crystal & space group & system & functional & remark & result & lab value \\
\hline
NbCo4B2 & Cmmm & spins ferromagnetic & HSE06 & doubtful: it includes the strain energy of another functional's geometry & formation energy -0.18 eV per atom & - \\
RuCo4 & I4/m & - & PBEsol & - & formation energy 0.11 eV per atom & - \\
Zn4S2SeTe & Fmm2 & - & HSE06 & - & lattice constant a 5.679 Å; lattice constant c 11.33 Å; density 4.837 g/cm³; mean distance to the nearest neighbour 2.425 Å & - \\
D0a NbPt3 & - & (001) plane strained biaxially by -1% & PET-OMAD-S (machine-learned potential) & - & volume 15.2 Å³ per atom & unstrained NbPt3 (P21/m): volume = 15.35 Å³/atom (diffraction) \\